First-principles data

1. Cs6OCl4 (space group R-3c): HSE06@PBE calculated bandgap 3.67 eV
2. In3GaAl2N6 (space group P3m1), +2.4% biaxial strain in the (11-20) plane: LDA calculated bandgap 0.32 eV
3. WMoSe4 (space group P-6m2), +3% biaxial strain in the (0001) plane: PBE+D3(BJ) (remark: without LO-TO splitting) top zone-centre optical mode 339 1/cm
4. MgZnGe2O6 (space group R3): PBEsol V/N 9.9 Å³ per atom
5. Ti2MnFe (space group P4/mmm): LDA density of states within about 0.2 eV of the Fermi energy 0.795 states/eV per atom, average Fermi velocity 3.338 10⁵ m/s, spin polarization near the Fermi level -13.47 %, largest single-site spin moment (m_max) 0.284 μ_B
6. SnSiC2 (space group P3m1): PBE hole effective mass (harmonic mean over directions) 0.517 mₑ
7. CdZnS2 (space group P-4m2), at 3 GPa: PBEsol V/N 21.0 Å³ per atom
8. Na2VF6 (space group P-31m): r2SCAN density of states within about 0.2 eV of the Fermi energy 0.609 states/eV per atom, spin polarization near the Fermi level 100 %, largest single-site spin moment (m_max) 0.996 μ_B
9. Mg2AsI (space group R3m), -1.5% biaxial strain in the (0001) plane: PBEsol lattice parameter a 4.353 Å, c-axis lattice parameter 22.37 Å, theoretical density 3.397 g/cm^3, average nearest-neighbor distance ⟨dNN⟩ 2.594 Å, minimum distance from I to its nearest neighbors 2.927 Å, d_max from I to its first coordination shell 3.321 Å
10. InC (space group Fm-3m): PBEsol theoretical density 7.777 g/cm^3, average nearest-neighbor distance ⟨dNN⟩ 2.383 Å, lattice parameter a 4.767 Å, average distance from the In site to its 6 nearest neighbors 2.383 Å
11. W3MoO12 (space group P4), +1.5% biaxial strain in the (001) plane, other dimensions held: PBE average nearest-neighbor distance ⟨dNN⟩ 1.829 Å, minimum distance from Mo to its nearest neighbors 1.723 Å, d_max from Mo to its first coordination shell 1.918 Å
12. B27 TiSi: PET-OMAD-S (machine-learned potential) V/N 14.5 Å³ per atom
13. BaAl2B2O7 (space group R32), -1.5% biaxial strain in the (0001) plane: revPBE+D3 calculated minimum direct energy gap 5.026 eV [measured: unstrained BaAl2B2O7 (R32): optical gap = 6.19 eV]
14. FeCrO4, nanosheet: PBE+U calculated bandgap 0.00 eV
15. Gd3Ni3Zn (space group Cmcm): PBE+U magnetic moment 3.14 μB per atom
16. AlNbCSi (space group R3m): SevenNet-l3i5 (machine-learned potential) (remark: doubtful: it relaxed to a cell whose proportions differ from the given one's by over 8%; without LO-TO splitting) top zone-centre optical mode 596 1/cm
17. P2Se5 (space group Fdd2): r2SCAN conduction-band effective mass 0.54 mₑ
18. Sc3TaO7 (space group C2221): PBEsol hole effective mass (harmonic mean over directions) 1.868 mₑ
19. GaAlP2 (space group F-43m): PBE ΔHf -0.52 eV per atom
20. calcite-type ScBO3: SCAN V/N 10.0 Å³ per atom [measured: volume = 9.93 Å³/atom (diffraction)]
21. AgNbO3 (space group R3c): HSE06@PBE calculated bandgap 3.80 eV [measured: AgNbO3 (phase not stated): band gap = 2.7 eV]
22. Nb2SSe3 (space group P3m1): GFN1-xTB (tight binding) (remark: without LO-TO splitting) top zone-centre optical mode 319 1/cm
23. HgCdSeTe (space group R3m): PBE+D3(BJ) B0 43 GPa
24. rutile (TiO2), +1.5% biaxial strain in the (001) plane: PBEsol (remark: doubtful) conduction-band effective mass 0.83 mₑ [measured: unstrained TiO2 (anatase, I41/amd): electron mass = 1 m_e (approximate)]
25. TaTiO4 (space group Cmmm), +0.75% biaxial strain in the (100) plane: WC magnetic moment 0.11 μB per atom
26. NiSi (space group Fm-3m): GFN1-xTB (tight binding) V/N 14.5 Å³ per atom [measured: NiSi (Pnma): volume = 12.15 Å³/atom (diffraction)]
27. MoW3S6Se2 (space group Cm), +0.8% uniaxial strain along [001]: PET-OMAD-S+D3(BJ) (machine-learned potential) V/N 17.1 Å³ per atom
28. hexagonal close-packed Ta: r2SCAN V/N 18.6 Å³ per atom [measured: Ta (P-421m): volume = 18.44 Å³/atom (295 K, diffraction)]
29. rock-salt ZrN (space group Fm-3m): revPBE density of states within about 0.2 eV of the Fermi energy 0.346 states/eV per atom, average Fermi velocity 9.883 10⁵ m/s, Hill shear modulus 144.5 GPa, aggregate Young's modulus Y (VRH) 361.3 GPa, single-crystal elastic constant C11 509.8 GPa, single-crystal elastic constant C12 107.3 GPa [measured: shear modulus = 159 GPa (NaCl type), Young's modulus = 340 GPa (sound velocity), C11 = 471 GPa (295 K, neutron scattering), C12 = 88 GPa (295 K, neutron scattering)]
30. rock-salt SnTe: PBEsol theoretical density 6.619 g/cm^3, average nearest-neighbor distance ⟨dNN⟩ 3.138 Å, lattice parameter a 6.276 Å, average distance from the Sn site to its 6 nearest neighbors 3.138 Å [measured: density = 6.445 g/cm³ (single crystal, 300 K), a = 6.298 Å (cubic)]
31. AlB2N2P (space group Cm): rVV10 calculated bandgap 1.46 eV
32. Cd4PTe2Br (space group Pmm2): PW91 Hill shear modulus 9.39 GPa, aggregate Young's modulus Y (VRH) 25.48 GPa